Calculated properties

Q: What does DFT-r2SCAN give for hilgardite-type Pb₂B₅O₉I?
A: The volume is 13.1 Å³/atom.
When it is measured, the volume is 12.98 Å³/atom (293 K, diffraction).

Q: What does DFT-r2SCAN give for MgPd₆In₈ intermetallic (R3̄, No. 148)?
A: The volume is 19.8 Å³/atom.

Task: estimate the DFT-r2SCAN result for ordered Sc₃AsTe₀.₅Se₁.₅ (C2/m, No. 12).
Answer: states at Fermi level with spin-orbit coupling 0.42 per eV per atom

Task: estimate the r²SCAN+rVV10 result for C₄H₁₀CdCl₄F₆N₂ (C2/c, No. 15).
Answer: electron mass within layers 0.58 m_e, electron density of states mass 1.3 m_e, effective density of conduction states at 300 K 3.8e+19 per cm³, distance to the next conduction band 1.93 eV, hole mass 3.2 m_e and hole mass within layers 2.1 m_e

Q: What does DFT-r2SCAN give for ordered LiZrPtGa₀.₅Al₀.₅ (P4̄m2, No. 115)?
A: The mean Bader basin volume (Li) is 3.2 Å³, the mean Bader basin volume (Zr) is 14.6 Å³, the mean Bader basin volume (Pt) is 31.0 Å³, the mean Bader basin volume (Ga) is 18.1 Å³ and the mean Bader basin volume (Al) is 10.6 Å³.

Task: estimate the DFT-r2SCAN result for LaSbO (C2/m) (remark: elastically unstable).
Answer: elastic constant (C46) 18.7 GPa

Task: estimate the DFT-HSE06 result for NaCaFeAmO₆ (F4̄3m, No. 216).
Answer: calculated band gap 1.63 eV

Task: estimate the r²SCAN+rVV10 result for C₁₈H₁₆FN (P1̄, No. 2).
Answer: distance to the next valence band 0.08 eV

Task: estimate the DFT-r2SCAN result for TiNbMn intermetallic (Imma, No. 74).
Answer: colour CIELAB (L*) 82, colour CIELAB (a*) 0.00, colour CIELAB (b*) 6 and colour CIELAB (C*) 6

Q: What does DFT-r2SCAN give for Mg₃ZrIr₄ intermetallic (Im3̄m, No. 229)?
A: The mean Bader basin volume (Mg) is 4.9 Å³, the mean Bader basin volume (Zr) is 11.6 Å³ and the mean Bader basin volume (Ir) is 24.4 Å³.

Q: What does r²SCAN+rVV10 shifted to the HSE06 gap give for Rb₂InP₂S₇ (C2/m, No. 12)?
A: The refractive index at long wavelengths is 2.11, the electronic permittivity is 4.46, the refractive index at 589 nm is 2.20, the birefringence at long wavelengths is 0.151, the birefringence at 589 nm is 0.174 and the Abbe number is 18.

Task: estimate the DFT-r2SCAN result for CaNi₂GeP (I4mm, No. 107).
Answer: unscreened plasma energy of free electrons 4.70 eV, least unscreened plasma energy over polarisations 4.47 eV, lowest plasmon 16.84 eV, sunlight absorbed by an opaque piece 46 %, daylight through a 10 nm film 42 % and width of hyperbolic range 0.00 eV

Q: What does DFT-r2SCAN give for Sr₂Pt₂In₃Sn intermetallic (Cm, No. 8)?
A: The unscreened plasma energy of free electrons is 4.06 eV, the least unscreened plasma energy over polarisations is 3.62 eV, the lowest plasmon is 11.81 eV, the plasmonic quality −ε1/ε2 at 633 nm is 0.03, the sunlight absorbed by an opaque piece is 43 % and the daylight through a 10 nm film is 30 %.

Task: estimate the DFT-r2SCAN result for La₃Ag₄Al₄ intermetallic (Immm, No. 71).
Answer: reflectance (450 nm) 46 %, reflectance (550 nm) 50 %, reflectance (633 nm) 50 % and reflectance (650 nm) 50 %

Q: What does r²SCAN+rVV10 give for C26H28N6 (P-1)?
A: The hole mass (at 7° from c) is 9.7 m_e and the hole mass (at 8° from a) is 22 m_e.

Q: What does DFT-r2SCAN give for Ca2AlTiSi2O9F (P-1)?
A: The nearest neighbours (Si–O) is 1.63 Å, the nearest neighbours (Al–F) is 1.84 Å, the nearest neighbours (Ti–O) is 1.85 Å, the nearest neighbours (Ca–O) is 2.25 Å and the nearest neighbours (Ca–F) is 2.29 Å.

Q: What does DFT-r2SCAN give for the uranium iron silicide UFe₂Si₂ (I4/mmm, No. 139) (remark: metallic, and in good metals electrons carry most of the heat)?
A: The bulk over shear modulus is 3.37, the longitudinal sound speed is 4.47 km/s, the transverse sound speed is 2.06 km/s, the mean sound speed is 2.32 km/s, the Debye temperature is 277 K and the minimum lattice thermal conductivity is 0.77 W/(m K).

Q: What does DFT-r2SCAN give for V₂CrRu intermetallic (Fm3̄m, No. 225)?
A: The states at the Fermi level is 0.54 per eV per atom.

Q: What does DFT-r2SCAN give for Zn3(BO3)2 (P-1)?
A: The energy above hull is 25 meV/atom, the cohesive energy is 5.16 eV/atom and the density is 4.19 g/cm³.

Task: estimate the DFT-HSE06 result for C24H40FeN2O4 (P-1).
Answer: calculated least direct gap 4.75 eV and calculated band gap with spin-orbit coupling 4.71 eV

Q: What does DFT-r2SCAN give for Pb₂In₂Si₂O₉ (Pna2₁, No. 33)?
A: The volume is 14.3 Å³/atom.
Measurements on it find a volume of 14.01 Å³/atom (diffraction).

Q: What does r²SCAN+rVV10 give for C₁₆H₉ClF₃N₃O₂ (Pc, No. 7)?
A: The energy of formation is -0.25 eV/atom.

Q: What does DFT-r2SCAN give for Sc₃Zr₂Zn intermetallic (P4/mmm, No. 123)?
A: The mean Bader basin volume (Sc) is 14.1 Å³, the mean Bader basin volume (Zr) is 32.0 Å³ and the mean Bader basin volume (Zn) is 25.7 Å³.

Q: What does r²SCAN + spin-orbit coupling give for the potassium silver cadmium bromide K₂AgCdBr₅ (Cmc2₁, No. 36)?
A: The valence spin splitting is 2 meV and the conduction spin splitting is 0.00 meV.

Task: estimate the DFT-r2SCAN result for Mn3B4 (Immm).
Answer: interband ε2 (0.5 eV) 58, interband ε2 (0.75 eV) 40, interband ε2 (1 eV) 31, interband ε2 (1.25 eV) 26, interband ε2 (1.5 eV) 24 and interband ε2 (2 eV) 20

Task: estimate the DFT-r2SCAN result for the lithium lanthanum nickel silicide LiLa₂Ni₄Si₃ (P4̄m2, No. 115).
Answer: electrons per atom (filled shells, Si 3p) 3.1 and band centre from the Fermi level (filled shells, Si 3p) -3.00 eV

Task: estimate the DFT-r2SCAN result for MgInGa₁₄ intermetallic (Amm2, No. 38).
Answer: field gradient Vzz (Mg) 0.75 ×10²¹ V/m², field gradient's asymmetry (Mg) 0.03, quadrupole coupling size (Mg) 3.60 MHz, highest NQR line (Mg) 1.08 MHz, field gradient Vzz (In) 2.63 ×10²¹ V/m² and field gradient's asymmetry (In) 0.28

Q: What does DFT-r2SCAN give for SrAg₃Ga₂ intermetallic (P6/mmm, No. 191)?
A: The bulk modulus is 67 GPa.

Task: estimate the DFT-r2SCAN result for the potassium actinium rhodium oxide K₂Ac₂RhO₇ (R3̄c, No. 167).
Answer: electrons per atom (filled shells, K 3p) 5.9, band centre from the valence band top (filled shells, K 3p) -12.45 eV, electrons per atom (filled shells, Rh 4d) 6.4, band centre from the valence band top (filled shells, Rh 4d) -4.92 eV, electrons per atom (filled shells, Ac 6d) 1.1 and band centre from the valence band top (filled shells, Ac 6d) -2.26 eV

Task: estimate the DFT-r2SCAN result for Ba3Er2O5F2 (I4/mmm).
Answer: nearest neighbours (Er–O) 2.12 Å, nearest neighbours (Er–F) 2.44 Å, nearest neighbours (Ba–F) 2.68 Å and nearest neighbours (Ba–O) 2.68 Å

Q: What does DFT-r2SCAN give for Ni5Rh6Zn (Immm)?
A: The energy of formation is -0.01 eV/atom.

Q: What does DFT-r2SCAN give for the tantalum gold sulfide Ta₅AuS (F4̄3m, No. 216)?
A: The electrons per atom (filled shells, Ta 5d) is 4.0, the band centre from the Fermi level (filled shells, Ta 5d) is -2.45 eV, the electrons per atom (filled shells, Au 5d) is 9.4, the band centre from the Fermi level (filled shells, Au 5d) is -5.66 eV, the electrons per atom (filled shells, S 3p) is 4.4 and the band centre from the Fermi level (filled shells, S 3p) is -6.66 eV.